BEEF-vdW predicts that the Va_As[0] defect (site 2 of 3) in Sr₂Cu₃NiAs₄ (P4̄m2, tetragonal) (30-atom supercell) has a DOS within ~0.4 eV of EF of 0.482 states/eV per atom. BEEF-vdW predicts that PdRh₄Pt₃Ag₄ (Cm, monoclinic) has a calculated energy gap of 0.00 eV. N12 gives TiTaW₂(110) (F4̄3m, cubic) (9.0 Å thin film) a work function of 4.39 eV. r2SCAN meta-GGA gives the Va_Ir[0] defect (next to 4 Fe and 8 Ir) in FeIr₂ (C2/c, monoclinic) (48-atom supercell) a DOS within ~0.4 eV of EF of 0.955 states/eV per atom, a spin polarisation in the vicinity of the Fermi level of 0.32 %, a M_tot per cell of 0.656 μ_B and a largest atomic spin magnetic moment of 3.243 μ_B. HSE06 hybrid DFT gives a neutral Ga interstitial in CsFeGaF6 (P312) (27-atom cell) (remark: doubtful) a calculated largest gap near EF of 3.044 eV. DFT-LDA gives Ga₃Bi(0001) (P6₃/mmc, hexagonal) (11.5 Å thin film) (remark: doubtful) a DOS within ~0.2 eV of EF of 0.479 states/eV per atom. HSE06 hybrid DFT gives Pb₃Sn₂S₅(100) (C2/m, monoclinic) (10.6 Å thin film) a ⟨dNN⟩ of 2.671 Å, an extent of the slab's atomic coordinates along the surface normal of 10.26 Å and a min. internuclear distance of 2.497 Å. r2SCAN+D3(BJ) predicts that Br substituting for Se (next to 2 Ta and 1 Zr) in Zr2TaSe6 (P-1) (1 in 24) has a unit cell dimension a of 3.674 Å, a lattice constant b of 7.683 Å, a c lattice constant of 8.445 Å, a doped-site bond distance d_avg, averaged over the 3 nearest neighbours of 2.870 Å and a relative change in mean atomic volume of 0.456 %. DFT (PBEsol) gives the Ag_Mn[0] defect in MgAg₂MnO₄ (P2/m, monoclinic) (32-atom supercell) (remark: doubtful: the moment doesn't fit the electron count, so bands are partly filled on this k-mesh) a M_tot per cell of 9.561 μ_B and a largest atomic spin magnetic moment of 2.702 μ_B. WC gives the Na_Sr defect in SrAl₄O₇ (C2/c, monoclinic) (on 1 of 4 sublattice sites) a M_tot per cell of 1 μ_B and a largest atomic spin magnetic moment of 0.495 μ_B. r2SCAN meta-GGA predicts that the Sr_Y defect in LaYAgZn (P4mm, tetragonal) (on 1 of 8 sublattice sites) has a unit cell dimension a of 3.686 Å, a c lattice constant of 7.471 Å, a doped-site bond distance d_avg, averaged over the 8 nearest neighbours of 3.221 Å and a relative change in mean atomic volume of 1.333 %. HSE06 hybrid DFT predicts that Hf₄Ti₂PdSb (Pm, monoclinic) has a formation enthalpy of -0.30 eV per atom. PET-OMat-S (machine-learned potential) predicts that the Va_Co[0] defect in Fe₃Co₂Ni₇ (Amm2, orthorhombic) (pure-element reservoirs, 24-atom supercell) has a formation energy E_f of 1.71 eV. rev-vdW-DF2 gives ordered Ba₀.₅Ca₁.₅Ge(110) (Pmc2₁, orthorhombic) (8.6 Å thin film) an ionization energy of 2.61 eV. DFT-LDA predicts that RuIrO₄ (I4₁md, tetragonal) (remark: doubtful: it includes the strain energy of another functional's geometry) has a formation enthalpy of -1.39 eV per atom. HSE06 hybrid DFT gives a neutral K vacancy in KYGeS4 (P21) (28-atom cell) a calculated largest gap near EF of 3.406 eV and a calculated energy gap between occupied and unoccupied states of 0.000 eV. When undoped KYGeS4 (P21) is measured, the band gap is 3.15 eV. DFT (PBEsol) predicts that UFe₂CSi(100) (Cmcm, orthorhombic) (5.5 Å thin film) (remark: doubtful) has a work function of 4.15 eV. r2SCAN+rVV10 gives the Va_P[0] defect in sigma-Ni₂P₂O₇ (44-atom supercell) (remark: not the ground state) a M_tot per cell of 17 μ_B and a largest atomic spin magnetic moment of 1.769 μ_B. HSE06 hybrid DFT predicts that Ti₄Co₅Ag(110) (P4/mmm, tetragonal) (4.2 Å thin film) has a work function of 4.08 eV. HSE06 hybrid DFT predicts that CuGaGe(110) (F4̄3m, cubic) (4.1 Å thin film) (remark: doubtful: it includes the strain energy of another functional's geometry) has a γ_surf of 0.77 J/m^2. SOGGA predicts that LaAg2Al2 (I4/mmm) (remark: doubtful: it includes the strain energy of another functional's geometry) has a formation enthalpy of -0.33 eV per atom. r2SCAN+SOC gives Sr substituting for Ba in BaMgAg2In2 (C2/m) (1 in 4) a DOS within ~0.4 eV of EF of 0.456 states/eV per atom. HSE06 hybrid DFT predicts that the As_Si defect (site 2 of 2) in ordered Pt₂Ge₀.₂Si₀.₈ (P1̄, triclinic) (on 1 of 8 sublattice sites) has a DOS within ~0.4 eV of EF of 0.187 states/eV per atom. DFT (PBEsol) predicts that ordered SrNa₂Se₀.₅S₁.₅ (Cm, monoclinic) (remark: doubtful) has a mh* (harmonic average over directions) of 0.933 m₀. SCAN+rVV10 gives the Hᵢ[0] defect in La₂CuZn₄Ga₃ (P4̄m2, tetragonal) (30-atom supercell) a DOS within ~0.4 eV of EF of 0.369 states/eV per atom. DFT (PBEsol) gives ordered Sb₂Se₀.₅Te₂.₅(010) (Imm2, orthorhombic) (12.3 Å thin film) a ⟨dNN⟩ of 2.853 Å, an extent of the slab's atomic coordinates along the surface normal of 15.74 Å and a min. internuclear distance of 2.728 Å. HSE06 hybrid DFT predicts that Ni substituting for Rh (13-fold site) in MoRh3Al2 (P4/mmm) (1 in 12) has a substitutional energy of 1.15 eV. DFT (PBEsol) gives the Se_O defect (site 4 of 4) in UCu₂P₂O₁₀ (C2/m, monoclinic) (on 1 of 20 sublattice sites) a unit cell dimension a of 14.31 Å, a lattice constant b of 5.859 Å, a c lattice constant of 5.041 Å, an avg. dopant–NN distance of 2.145 Å and a relative change in mean atomic volume of 3.456 %. HSE06 hybrid DFT predicts that the S_O defect (5-fold site) in orthorhombic SrSnO₃ (Pnma, orthorhombic) (on 1 of 24 sublattice sites) has a calculated largest gap near EF of 3.002 eV and a calculated energy gap between occupied and unoccupied states of 3.002 eV. Experiment gives undoped SrSnO3 (Pnma) a band gap of 4.16 eV. DFT (PBEsol) predicts that Fe₁₀Si (C2/m, monoclinic) has a formation enthalpy of -0.13 eV per atom. r2SCAN meta-GGA gives Zn6SnO8 (Fm-3m) an electron effective mass m* of 0.23 m₀. MS-PBEl gives the Va_Pd[0] defect in Zr₆PdIn (Pm3̄, cubic) (32-atom supercell) a DOS within ~0.4 eV of EF of 1.071 states/eV per atom.